First-principles data

Compound & Space group & Case & Theory & Remark & Result & expt. \\
\hline
ordered Ba0.5Sr0.25Ca0.25Te & I4/mmm & - & r²SCAN & - & formation energy per atom -2.00 eV/atom & - \\
B3 calcia & - & - & r²SCAN & - & low-frequency dielectric constant 6.7 & CaO (Fm-3m): static permittivity = 11.8 (283 K, at 2 MHz) \\
SbAsN6 & R3 & +1.5% uniaxial strain along [11-20], other dimensions held & r²SCAN & - & mean distance to the closest neighbouring atom 1.579 Å; smallest first-neighbour distance of antimony 2.167 Å; first-shell Sb bond distance (max.) 2.178 Å & - \\
Ni3Ge & P63/mmc & uniaxial strain ε = -1.2% along [1-100] & PBEsol & - & lowest zone-centre optic mode frequency (negative when imaginary) 55.35 1/cm & - \\
Zn2Ga2O5 & R3m & +3% (10-10) biaxial strain & PBEsol & - & lowest zone-centre optic mode frequency (negative when imaginary) 60.56 1/cm & - \\
AlNbO4 & P21212 & - & PBEsol & without LO-TO splitting & maximum zone-center phonon frequency (no LO-TO splitting) 820 1/cm & - \\
CsK4Cl5 & Immm & on the lattice of CsRb4Cl5 & PBEsol & - & theoretical direct band gap 4.593 eV & - \\
CaLa2Ir & R-3m & - & MS-PBEl & - & atomic volume 38.4 Å^3/atom & - \\
HfRuN2 & Pmma & - & r²SCAN & doubtful: two programs disagree under PBEsol & formation energy per atom -0.69 eV/atom & - \\
RbH2SI & Pmma & - & r2SCAN+D3(BJ)-ATM & - & formation energy per atom -0.86 eV/atom & - \\
Ti5AlC2 & P-6m2 & - & HSE12s & - & theoretical band gap 0.00 eV & - \\
PdNiAgSn & I-4m2 & - & HSE06 & doubtful: it includes the strain energy of another functional's geometry & formation energy per atom -0.26 eV/atom & - \\
Mo3S3SeTe2 & Cm & - & rVV10 & - & atomic volume 21.7 Å^3/atom & - \\
TaMo2W3 & P4/mmm & - & r²SCAN & - & formation energy per atom -0.06 eV/atom & - \\
ordered In0.8Al0.2Sb0.4P0.6 & Cm & - & r²SCAN & - & average electron effective mass 0.07 m_e & - \\
ordered Ge0.125Si0.875 & Cmm2 & - & r²SCAN & - & shear sound speed (polycrystalline) 4.422 km s⁻¹; ΘD (elastic) 525.6 K & - \\
ordered Sn0.5Ge0.5O2 & I-4m2 & -1% (001) biaxial strain & PBEsol & - & theoretical band gap 1.28 eV & - \\
PtAu2 & P-3m1 & - & EAM (force field) & - & atomic volume 16.4 Å^3/atom & - \\
perovskite potassium zinc trifluoride & - & -1.5% (001) biaxial strain & r²SCAN & - & atomic volume 13.0 Å^3/atom & unstrained KZnF3 (Pm-3m): volume = 13.29 Å³/atom (diffraction) \\
Sc2PSe & P4/mmm & with the lattice vectors of Sc2AsSe & mBEEF & - & theoretical band gap 0.00 eV & - \\
CaPtSiGe2 & I4mm & -1.2% (110) biaxial strain & r²SCAN & - & theoretical band gap 0.00 eV & - \\
RbAuI2 & P63/mmc & - & optB86b-vdW & - & atomic volume 58.2 Å^3/atom & - \\
L12 PtNi3 & Pm-3m & +1.5% biaxial strain in the (001) plane, other dimensions held & WC & - & net magnetic moment μ 0.61 μ_B/atom & unstrained PtNi3 (Cu3Au type (L1_2), ordered, Pm-3m): saturation moment per atom = 0.38 μB (annealed, ordered; extrapolated to 0 K) \\
Ge3S2Se2Te2 & P3m1 & with the lattice vectors of Hf3S2Se2Te2 & HSE06 & - & density of states within about 0.2 eV of the Fermi energy 0.307 states/eV per atom & - \\
HfCo3B & Pm-3m & - & BEEF-vdW & without LO-TO splitting & maximum zone-center phonon frequency (no LO-TO splitting) 675 1/cm & - \\
MgZnCuInS4 & I-4 & applied [001]–[110] shear of +6.75% & r²SCAN & - & mean distance to the closest neighbouring atom 2.352 Å; smallest first-neighbour distance of sulfur 2.310 Å; first-shell S bond distance (max.) 2.495 Å & - \\
BaMg2P2 & I4/mmm & - & r²SCAN & - & theoretical direct band gap 1.641 eV & - \\
ReGe & P213 & with the lattice vectors of ReSi & r2SCAN+SOC & - & density of states within about 0.2 eV of the Fermi energy 0.643 states/eV per atom & - \\
LaIr3Zn2 & P6/mmm & - & SevenNet-0 (machine-learned potential) & without LO-TO splitting & maximum zone-center phonon frequency (no LO-TO splitting) 202 1/cm & - \\
AISe & C2/m & - & PET-OMAD-S (machine-learned potential) & - & atomic volume 21.7 Å^3/atom & AgInSe2 (I-42d): volume = 27.27 Å³/atom (diffraction) \\
Pd2CuSn & P4/mmm & - & r²SCAN & - & unit cell dimension a 3.999 Å; length of lattice vector c 3.839 Å; crystal density 10.68 g/cm³; mean distance to the closest neighbouring atom 2.772 Å & Pd2CuSn (cabriite, Pmmm): density = 11.1 g/cm³ (directly measured, natural mineral) \\
Ga2TeSe & P-6m2 & - & DD-RSH-CAM & - & theoretical direct band gap 1.240 eV & GaTe0.5Se0.5 (alloy, monoclinic, C2/m): band gap = 1.8 eV (nanostructure, photoluminescence) \\